DFT results

Ag2CdSnSe3Te in Cm was studied in PBEsol (remark: without LO-TO splitting), where its highest phonon wavenumber at q = 0 (without LO–TO splitting) equals 217 cm-1.
Within TASK, Sr2ReCdO6 in No. 225 is found to have a theoretical band gap of 0.00 eV.
Within rMS-RPBEl, CoNiCu in No. 156 (12 GPa) is found to have a magnetic moment of 0.78 μ_B/atom.
InGaMgO4 in No. 160 (-1.6% biaxial strain parallel to (0001)) was studied in PBEsol0, where its theoretical smallest direct gap equals 4.591 eV.
CdSn3Se4 in R-3m was studied in PBEsol, where its average volume per atom equals 25.4 Å³/atom.
Within PBEsol, VW in No. 221 is found to have a theoretical band gap of 0.00 eV.
Within PBEsol+DMFT, MoMnFeAl in F-43m is found to have a theoretical band gap of 0.00 eV.
NdCuSi in No. 129 was studied in AM05+U+SOC, where its theoretical band gap equals 0.00 eV.
Experiment gives MgO (Fm-3m) at ambient pressure a band gap of 7.8 eV (direct). Within DD-RSH-CAM, magnesia in No. 221 (12 GPa) is found to have a theoretical smallest direct gap of 7.847 eV.
NbWMo2 in No. 225 (keeping the NbWCr2 lattice) was studied in mBEEF, where its D(E) averaged from about 0.2 eV below to about 0.2 eV above EF equals 0.491 states/eV per atom.
ZrVO4 in P2/c (no spin) was studied in r2SCAN, where its average volume per atom equals 10.4 Å³/atom.
In the lab, GeSe (Pnma) shows a band gap of 1.0 eV (single crystal, optical absorption). α-germanium monoselenide in No. 62 was studied in GW (G0W0 from r²SCAN), where its theoretical band gap equals 1.35 eV.